Computed values

According to r2SCAN+SOC, the (100) face of TaRuRhGa (I-4m2) (10.3 Å slab) has a surface energy of 2.58 J/m2.
According to PBEsol, Fe2PtAu (P4/mmm) has a volume of 13.9 Å³/atom.
According to PET-OMAD-S (machine-learned potential), a neutral Ti-on-vanadium antisite defect (Ti_V) in TiV4Mo3 (P4/mmm) (32-atom supercell, elemental reference states) has a formation energy of 0.15 eV.
According to MEAM (force field), the (110) surface of Ti3Co2 (P4/mmm) (8.3 Å film) has a surface energy of 2.60 J/m2.
At the LDA level, a Cl-on-F substitution (Cl_F) (3-fold site) in nickel(IV) fluoride (P-1) (substituted fraction x = 1/28) shows a net spin moment of the cell of 14 μB and a largest spin moment on one atom of 1.660 μB.
According to HSE06+D3(BJ), a Br-on-O substitution (Br_O) in CdI2-type nickel(IV) oxide (8.33% Br-doped) has a calculated widest gap near the Fermi level of 0.829 eV, a calculated gap between filled and empty levels of 0.000 eV, a net spin moment of the cell of 1 μB and a largest spin moment on one atom of 0.549 μB.
According to PBEsol, the (10-11) face of Ag2Cr2TiSe6 (P-31m) (8.3 Å slab) has a largest spin moment on one atom of 2.790 μB.
At the r2SCAN level, a Pd-on-Ge substitution (Pd_Ge) in A15 Cr3Ge (12.5% Pd-doped) shows a lattice constant a of 4.556 Å, a mean distance from the doped site to its 12 nearest neighbours of 2.577 Å and a change in volume per atom of 0.636 %.
According to PBEsol+SOC, B1 iron monoxide has a density of states within about 0.4 eV of the Fermi level of 0.777 states/eV per atom, a largest spin moment on one atom of 3.602 μB and a largest orbital moment on one atom, in size of 0.066 μB. Experiment gives it an ordered moment of 4.03 μB (for Fe, for the composition Fe₀.₉₉O, at 8 K, by neutron diffraction, on a powder).
At the HSE06 level, a Si-on-N substitution (Si_N) in Li7AuN2 (Cmmm) (substituted fraction x = 1/12) shows a calculated gap between filled and empty levels of 0.000 eV.
According to optB86b-vdW, Mg2RhSi (P63/mmc) (remark: doubtful) has a density of states within about 0.4 eV of the Fermi level of 0.223 states/eV per atom.
According to PBEsol+D3(BJ), a neutral Ga vacancy (V_Ga) (site 4 of 7) in Ga7NP2As4 (P1) (28-atom supercell, elemental reference states) (remark: doubtful: it includes the strain energy of another functional's geometry) has a formation energy of 3.40 eV.
According to WC, In3Bi3S8 (R-3m) has a density of states within about 0.4 eV of the Fermi level of 0.230 states/eV per atom.
According to PET-OMat-S (machine-learned potential), In5SnSb2AsTe (P1) has a transverse speed of sound in a polycrystal of 1.799 km/s and an elastic Debye temperature of 181.7 K.
At the SevenNet-l3i5 (machine-learned potential) level, the (11-20) face of Li2UN2 (P-3m1) (6.9 Å slab) shows a surface energy of 0.81 J/m2.
According to SevenNet-l3i5 (machine-learned potential), Mg2Zn6SeSTe6 (Cm) has a volume of 28.5 Å³/atom.